First-principles data

AgPt7Mg in P312, no. 149 by DFT (PBE) → density 17.51 g/cm³, cohesive energy 5.00 eV/atom, states at Fermi level 0.90 per eV per atom
zinc-blende beryllium selenide by diffusion Monte Carlo on cohesion (with LDA's fixed nodes) → cohesive energy by diffusion Monte Carlo 3.95 eV per atom; vs measured: cohesive energy = 725 kJ/mol (heats of formation)
Ir2ZnSe4 in Fd-3m, no. 227, interstitial H by the study of a defect (r2SCAN, against HSE06's band edges) → defect's formation energy in mid-gap, under the growth that favours it 1.99 eV
crystal of GaN with magnesium doping of 10^19 per cm³, thermally annealed at 800 °C following 1250 °C growth at anion share 0.9 under hydrogen at 10^−2 bar by VASP (PBEsol) (remark: hydrogen from H2 or its compound with the anion, whichever gives it the lower chemical potential) → acceptor level 0.218 eV
PtLu in Pm-3m, no. 221, (211) surface plane by r2SCAN+rVV10 → work function 3.44 eV
AlB2-type vanadium diboride by DFT (r2SCAN) → mean surface energy of the equilibrium shape 2.15 J/m², flatness of the equilibrium shape 1.11, elongation of the equilibrium shape 1, sphericity of the equilibrium shape 0.88, formation energy of a 5 nm particle -0.632 eV per atom
methyltris(dimethylamino)silane (400 °C) by our DFT code (PBE-D3) → reaction energy on oxide -0.74 eV, log10 of the selectivity for oxide 5.88, log10 of the slower surface's coated share -5.40
niobium dioxide bromide (NbO2Br) in P4mm, no. 99 by r2SCAN+D4 → formation energy -2.34 eV/atom
Rh2CsS2 in I4/mmm, no. 139 by DFT (PBE) → net magnetic moment 0.00 μB/atom
InCa2N in Cmcm, no. 63 by r2SCAN+rVV10 → net magnetic moment 0.00 μB/atom
lautite (CuAsS) by r2SCAN+rVV10 → volume 19.0 Å³/atom; vs measured: volume = 19.35 Å³/atom (298 K, diffraction)
Li4BaNi in P4/nbm, (102) surface, no spin by DFT (r2SCAN) → surface energy 0.29 J/m2
L10 TiGa in P4/mmm, (110) surface by r2SCAN+rVV10 → surface energy 1.81 J/m2
H3C–Si–O–Si(O)(O)–OH dimers at +2% strain by VASP (PBE, initial state) → O 1s shift 0.00 eV, Si 2p shift of the left atom 0.41 eV, Si 2p shift of the right atom 1.63 eV
Nb Σ3(111) with C by DFT (PBE) → segregation energy -0.498 eV per solute, embrittling potency -0.758 eV per solute, segregation energy of the least bound solute -0.498 eV, boundary expansion 0.266 Å
AuPo in C2/m, no. 12 by r2SCAN+rVV10 → formation energy 0.01 eV/atom